Within PBEsol, PbVN₂ in R3̄m, No. 166 (remark: doubtful) is found to have a DOS within ~0.2 eV of EF of 0.336 states/eV per atom.
Experimentally, InSb (F-43m) has a volume of 33.98 Å³/atom (diffraction). wurtzite InSb in P63mc was studied in PBE+D3, where its cell volume per atom equals 35.9 Å³/atom.
Within r2SCAN, CoZnV4O8 in I-4 is found to have a magnetization M of 0.36 μ_B/atom.
Within PBE, HfW₂MoN₄ in P3m1, No. 156 (+3% shear, axes [11̄00] and [112̄0]) is found to have a calculated bandgap of 0.00 eV.
In the lab, SnS (Fm-3m) shows a volume of 24.39 Å³/atom (diffraction). rock-salt SnS in Fm-3m was studied in MACE-MPA-0 (machine-learned potential), where its cell volume per atom equals 25.1 Å³/atom.
When Co (P63/mmc) is measured, the volume is 11.07 Å³/atom (diffraction). Within r2SCAN, hcp Co in P6₃/mmc, No. 194 is found to have a cell volume per atom of 10.6 Å³/atom.
Within rVV10, Sc2Ge2Te5 in P-3m1 (-1% biaxial strain in the (0001) plane) is found to have an electron effective mass of 0.57 m0.
ErV₂CoH₆ in Amm2, No. 38 was studied in PET-OMat-S (machine-learned potential) (remark: not the ground state; without LO-TO splitting), where its highest Γ-point phonon frequency equals 2014 cm⁻¹.